Calculated properties

Crystal  Space group  System  expt.  Functional  Result
Pb4SnS3Se2  I4/mmm  at 1 GPa  -  r²SCAN  lattice parameter a 4.244 Å; cell length c 29.95 Å; density 7.397 g cm⁻³; mean nearest-neighbour (NN) spacing 2.948 Å; min. Pb–1NN distance 2.926 Å; distance from Pb to its farthest first-shell neighbor 3.091 Å
C22H16N2  P21/c, no. 14  at 0.5 GPa  C22H16N2 (P21/c): a = 9.059, b = 7.515, c = 12.102 Å (single crystal, 120 K, single-crystal X-ray diffraction, on the paper's own axes)  HSE06+D3  lattice parameter a 8.975 Å; cell length c 11.72 Å; density 1.315 g cm⁻³; mean nearest-neighbour (NN) spacing 1.148 Å; min. N–1NN distance 1.323 Å; distance from N to its farthest first-shell neighbor 1.339 Å
CO2  C2/c, no. 15  -  CO2 (dry ice, Pa-3): density 1560 kg/m³, or 1.56 g/cm³  r2SCAN+D3(BJ)  lattice parameter a 6.101 Å; cell length b 6.120 Å; cell length c 5.033 Å; density 1.597 g cm⁻³; mean nearest-neighbour (NN) spacing 1.160 Å; lattice parameter β (conventional cell) 103.1 °
Ti-Mo-Co compound TiMoCo6  P-6m2, no. 187  at 4 GPa  -  r²SCAN  lattice parameter a 5.013 Å; cell length c 4.036 Å; density 9.402 g cm⁻³; mean nearest-neighbour (NN) spacing 2.431 Å; min. Ti–1NN distance 2.507 Å; distance from Ti to its farthest first-shell neighbor 2.523 Å